DFT results

Within AFQMC, CsCl-type BaTe is found to have an atomic volume of 37.2 A^3/atom. When BaTe (Fm-3m) is measured, the volume is 42.62 Å³/atom (diffraction).